Computed values

ZnGeAs2 (P-4m2) by PBE+D3(BJ) → volume 22.8 Å³ per atom; vs experiment: ZnGeAs2 (I-42d): volume = 22.40 Å³/atom (diffraction)
La2Ti2O7 (Cmc21), +2% biaxial strain in the (001) plane by GGA-PBEsol (remark: doubtful) → mh* (harmonic average over directions) 3.599 m_e
rutile (TiO₂) by GGA-PBEsol (remark: doubtful) → lowest zone-centre optic mode frequency (negative when imaginary) 83.96 cm⁻¹
SrCsCl₃ (P1, triclinic) by GGA-PBE → volume 37.3 Å³ per atom
GeSn5N8 (F-43m), +1.5% uniaxial strain along [001] by HSE06@PBE → theoretical minimum vertical band gap 1.338 eV
Ge₂BiGaTe₅ (R3m, rhombohedral) by rev-vdW-DF2 → average DOS within approximately ±0.2 eV of the Fermi level 0.315 states/eV per atom
WTi (Pm3̄m, cubic), -2.4% uniaxial strain along [111] by RPBE → average DOS within approximately ±0.2 eV of the Fermi level 1.713 states/eV per atom, mean Fermi velocity ⟨vF⟩ 4.317 10⁵ m/s, E_strain 4.520 meV/atom, axial stress under uniaxial loading (tensile positive) -3.199 GPa
AuCuSn2 (P-6m2) by MACE-MPA-0 (machine-learned potential) → lowest zone-centre optic mode frequency (negative when imaginary) 40.79 cm⁻¹
Cu₄Pt (Immm, orthorhombic) by WC → average DOS within approximately ±0.2 eV of the Fermi level 0.351 states/eV per atom
In2O (Pn-3m) by PBEsol+U → average DOS within approximately ±0.2 eV of the Fermi level 0.558 states/eV per atom
ordered In₀.₅Ga₀.₅N (P3m1, trigonal), +1.5% biaxial strain in the (10-10) plane, other dimensions held by GGA-PBE (remark: without LO-TO splitting) → top zone-centre optical mode 592 cm⁻¹
orthorhombic GeS by rSCAN → electron effective mass m* 0.26 m_e